First-principles data

Task: estimate the DFT-PBE result for rock-salt LiCl.
Answer: electron effective mass 0.47 m_e

Task: estimate the DFT-PBE result for Cu2Co2AsSb (P4mm).
Answer: density of states within about 0.2 eV of the Fermi level 0.763 states/eV per atom, spin polarisation near the Fermi level 18.14 % and largest spin moment on one atom 0.241 μB

Q: What does GW (G₀W₀@PBE) give for 1T-HfSe₂ (P-3m1)?
A: The theoretical band gap is 1.2 eV.
Experimentally, it has a band gap of 1.13 eV (1T octahedral layered).

Q: What does DFT-PBE give for Cl3 Fe1 (Pm-3m)?
A: The theoretical band gap is 0.7 eV.

Q: What does HSE06@PBE give for Ge2HfN4 (Pm)?
A: The theoretical band gap is 2.9 eV.

Q: What does DFT-HSE06 give for TiSiO4 (Cmmm)?
A: The theoretical smallest direct gap is 2.731 eV.

Q: What does MS2 give for Cd3 Ge1 S4 (R3m)?
A: The theoretical band gap is 0.0 eV.

Q: What does DFT-PBEsol give for Cs2 F4 Hg1 (I4/mmm)?
A: The formation energy is -2.2 eV/atom.